We ran r²SCAN on monoclinic Mo8 Ta1 W2 in #12 and found that its volume is 15.9 Å³ per atom.
We ran r²SCAN on tetragonal Ag1 Rh3 Sn4 Sr2 in #115 and found that its volume is 22.9 Å³ per atom.
When trigonal ordered CaIn<sub>1.5</sub>Ga<sub>0.5</sub> in #156 is calculated with r²SCAN, the volume is 25.6 Å³ per atom.
We ran r²SCAN on tetragonal Cu3 Pt1 in #139 and found that its volume is 12.5 Å³ per atom.
We ran r²SCAN on Ca3Cu4Zn4 in Immm and found that its volume is 19.1 Å³ per atom.
When triclinic Cs1 Mo2 Na3 O20 U4 in #2 is calculated with r²SCAN, the volume is 16.4 Å³ per atom.
We ran r2SCAN+rVV10 on monoclinic Ba1 Pd1 Sr1 in #12 and found that its volume is 41.9 Å³ per atom.
We ran r²SCAN on hexagonal H1 P1 U1 in #187 and found that its volume is 15.9 Å³ per atom.
We ran r²SCAN on BaSrAmSbO6 in P-1 and found that its volume is 15.2 Å³ per atom.
We ran r²SCAN on ZnInF3 in Pm-3m and found that its volume is 13.9 Å³ per atom.
When monoclinic Cu2 Mg7 Ni2 in #12 is calculated with r²SCAN, the volume is 16.5 Å³ per atom.
We ran r²SCAN on EuI2·2H2O in C2/c and found that its volume is 17.8 Å³ per atom.
We ran r2SCAN+U on monoclinic Au2 Mg1 Ni1 O6 in #15 and found that its volume is 11.7 Å³ per atom.
When hexagonal C15 Fe5 Y12 in #189 is calculated with r²SCAN, the volume is 15.0 Å³ per atom.
We ran r²SCAN on monoclinic O7 P2 Pb1 in #4 and found that its volume is 14.2 Å³ per atom.
We ran r2SCAN+U on monoclinic Cr3 O5 in #15 and found that its volume is 9.9 Å³ per atom.
We ran r²SCAN on orthorhombic Au2 K8 O1 Se1 in #65 and found that its volume is 41.5 Å³ per atom.
When orthorhombic Al4 Ba7 Ge9 in #42 is calculated with r²SCAN, the volume is 29.1 Å³ per atom.
When Tl3HCl4 in Pmn21 is calculated with r2SCAN+rVV10, the volume is 27.0 Å³ per atom.
We ran r²SCAN on hexagonal Ni1 P1 Si1 Zr2 in #194 and found that its volume is 16.6 Å³ per atom.
We ran r2SCAN+rVV10 on Ba(SeH)I in C2/m and found that its volume is 34.6 Å³ per atom.
We ran r2SCAN+rVV10 on rhombohedral In3 Se8 Ti1 Zr3 in #166 and found that its volume is 25.3 Å³ per atom.
We ran r2SCAN+rVV10 on orthorhombic Cl4 K2 Na1 Rb1 in #63 and found that its volume is 30.9 Å³ per atom.
When triclinic At1 F1 Hg1 in #2 is calculated with r2SCAN+rVV10, the volume is 29.1 Å³ per atom.
When Cu3Au2Be2 in C2/m is calculated with r²SCAN, the volume is 12.2 Å³ per atom.
We ran r²SCAN on tetragonal Cl2 F5 Hg2 K3 in #139 and found that its volume is 20.9 Å³ per atom.
As measured, KCuPO4 (Pbca) has a volume of 14.68 Å³/atom (diffraction). We ran r²SCAN on orthorhombic KCuPO<sub>4</sub> (potassium copper phosphate) in #61 and found that its volume is 14.7 Å³ per atom.
When monoclinic Au6 Hf1 In1 in #12 is calculated with r²SCAN, the volume is 18.2 Å³ per atom.
We ran r2SCAN+rVV10 on orthorhombic Br2 Cs3 K1 O1 in #71 and found that its volume is 38.2 Å³ per atom.
When monoclinic Cu2 Rh1 Sc8 in #12 is calculated with r²SCAN, the volume is 20.2 Å³ per atom.
We ran r²SCAN on Sc6Cu5Al in Cmmm and found that its volume is 17.4 Å³ per atom.
We ran r2SCAN+rVV10 on monoclinic Na<sub>3</sub>CmI<sub>6</sub> in #5 and found that its volume is 38.0 Å³ per atom.